formula & space group & system & experiment & functional & result \\
\hline
Zr$_{6}$C$_{2}$N & P4$_{2}$/mnm & (0 0 1) facet, 10.0 Å film & - & HSE06 & work function Φ 3.07 eV \\
2H-WTe2 & P63/mmc & Hf substituting for W, 1 in 8 & WTe2 (6-layer polytype, Pmn21): band gap 0.03 eV (film, doped, 2 layers, 10 K, ARPES) & rev-vdW-DF2 & calculated largest energy gap near the Fermi level 0.203 eV; calculated E$_{LUMO}$ − E$_{HOMO}$ 0.000 eV \\